Simulation summary

Sm3Si2B12 in Cmmm was studied in r2SCAN meta-GGA, where its V/N equals 11.6 Å^3/atom.
Within r2SCAN meta-GGA, triclinic Nb4WO13 (niobium tungsten oxide) in P1 is found to have a V/N of 12.1 Å^3/atom.
cubic La2Ce2O7 (lanthanum cerium oxide) in Fd-3m was studied in r2SCAN meta-GGA, where its V/N equals 15.9 Å^3/atom.
When GeS2 (I-42d) is measured, the volume is 22.88 Å³/atom (diffraction). Within r2SCAN+rVV10, tetragonal GeS2 in I-42d is found to have a V/N of 23.3 Å^3/atom.
Within r2SCAN meta-GGA, orthorhombic BaOs2B2 (barium osmium boride) in Fddd is found to have a V/N of 16.1 Å^3/atom.
tetragonal Nb2VO6 (niobium vanadium oxide) in P4_2/mnm was studied in r2SCAN meta-GGA, where its V/N equals 11.4 Å^3/atom.
Within r2SCAN meta-GGA, monoclinic LiYH4 (lithium yttrium hydride) in P2_1/m is found to have a V/N of 9.0 Å^3/atom.
triclinic TlMg11Se4S8 in P1 was studied in r2SCANh, where its V/N equals 24.4 Å^3/atom.